Formula; Functional; Debye temperature from elastic constants [K]; experimental value
full-Heusler GaMnCo₂; r2SCAN meta-GGA; 499.2; Debye temperature 360 K (L21 full Heusler, single crystal, calorimetric, specific heat)